Calculated properties

Co7Fe8Ni in #123, -3% biaxial strain in the (001) plane, other dimensions held by DFT (PBE) (remark: doubtful) -> E_strain 29.62 meV atom⁻¹
Cu6IrRh in #187 by PET-OMat-S (machine-learned potential) -> average volume per atom 12.6 Å^3/atom
HfSSe, two-dimensional (2D) nanosheet by DFT (PBEsol) -> lowest zone-center optical phonon frequency (negative if imaginary) 108.0 cm-1
ordered Ta0.5Nb0.5MoP2 in #44, +0.8% biaxial strain in the (100) plane by PET-OMat-S (machine-learned potential) -> average volume per atom 15.4 Å^3/atom
B2 PtSc by SevenNet-l3i5 (machine-learned potential) -> formation energy from the elements -1.24 eV per atom [lab value: formation enthalpy = -1.086 eV/atom]
HfNiSi2 in Pmm2, at 5 GPa by DFT (PBEsol) -> average volume per atom 14.0 Å^3/atom
BaCuO3Sr in #44, +2% biaxial strain in the (001) plane by DFT (PBE) -> unit cell dimension a 3.789 angstrom, b lattice parameter 4.179 angstrom, c lattice constant 12.77 angstrom, mass density 5.527 g/cc, nearest-neighbor distance averaged over all atoms 2.176 angstrom, shortest O–X distance (X in the first shell) 1.911 angstrom
aluminium trifluoride in #221 by r2SCAN+SOC -> polycrystalline longitudinal sound velocity 9.210 km s⁻¹, transverse sound velocity vt of the polycrystalline aggregate 5.335 km s⁻¹, Debye temperature ΘD from the average sound velocity 778.9 K
AlNbRu2 in #123 by DFT-LDA -> unit cell dimension a 3.062 angstrom, c lattice constant 6.024 angstrom, mass density 9.470 g/cc, nearest-neighbor distance averaged over all atoms 2.626 angstrom, shortest Al–X distance (X in the first shell) 2.615 angstrom, longest Al bond length in the first coordination shell 2.615 angstrom
Ga2STe2, sheet by MACE-MPA-0 (machine-learned potential) -> lowest zone-center optical phonon frequency (negative if imaginary) -38.07 cm-1
ZnSnN2 in P-6m2 by PBE+D3(BJ) -> mass density 5.912 g/cc, nearest-neighbor distance averaged over all atoms 1.993 angstrom, unit cell dimension a 3.452 angstrom, c lattice constant 5.774 angstrom, average distance from the Sn site to its 3 nearest neighbors 1.993 angstrom
Ga5In5La2Pt in #119 by AM05 (remark: doubtful: it includes the strain energy of another functional's geometry) -> formation energy from the elements -0.38 eV per atom
RbCdSb in P4/nmm by DFT (r2SCAN) (remark: without LO-TO splitting) -> top zone-centre optical mode 138 cm-1
Ba2LaO6Ta in #148, +1.5% biaxial strain in the (0001) plane by DFT (PBE) -> unit cell dimension a 6.279 angstrom, c lattice constant 14.69 angstrom, mass density 6.857 g/cc, nearest-neighbor distance averaged over all atoms 2.213 angstrom, shortest Ta–X distance (X in the first shell) 2.026 angstrom, longest Ta bond length in the first coordination shell 2.026 angstrom
CrFeNi2P2 in #189 by DFT (PBE) -> formation energy from the elements -0.48 eV per atom
thorium(IV) carbide in #225, on the lattice of ThN by DFT (PBEsol) -> bulk modulus 189 GPa [lab value: unstrained ThC (Fm-3m): bulk modulus = 109 GPa]
fluorite-type nickel disilicide, -2% uniaxial strain along [001] by GFN1-xTB (tight binding) -> average volume per atom 15.0 Å^3/atom [lab value: unstrained NiSi2 (Fm-3m): volume = 13.17 Å³/atom (diffraction)]
ZrTiGe2Si2 in P2, +0.5% biaxial strain in the (001) plane by DFT (r2SCAN) -> unit cell dimension a 5.073 angstrom, b lattice parameter 8.700 angstrom, c lattice constant 5.109 angstrom, mass density 5.774 g/cc, nearest-neighbor distance averaged over all atoms 2.641 angstrom, shortest Zr–X distance (X in the first shell) 2.675 angstrom
Co3Fe2Ni3 in #47, +2.4% uniaxial strain along [100] by DFT (PBEsol) -> net magnetization 1.50 μ_B/atom
NSc3Se3 in #189, -1.5% uniaxial strain along [11-20] by DFT (PBEsol) -> ⟨ε⊥⟩ 0.389 %
L10 iron platinum in #123, +1% biaxial strain in the (001) plane by DFT (PBEsol) (remark: without LO-TO splitting) -> top zone-centre optical mode 237 cm-1
rock-salt yttrium(III) nitride by DFT (PBE) -> isotropic shear modulus μ (Hill approximation) 122.0 GPa, E_Hill 291.9 GPa, elastic stiffness coefficient c11 317.0 GPa, elastic stiffness coefficient c12 81.62 GPa, elastic stiffness coefficient c44 125.0 GPa
SSb in #194 by DFT-LDA -> average volume per atom 21.2 Å^3/atom
antiperovskite Fe3NRh in #221, +1% biaxial strain in the (001) plane by LDA (VWN) -> net magnetization 1.65 μ_B/atom [lab value: unstrained Fe3NRh (Pm-3m): saturation moment per atom = 1.66 μB (powder, saturation magnetisation)]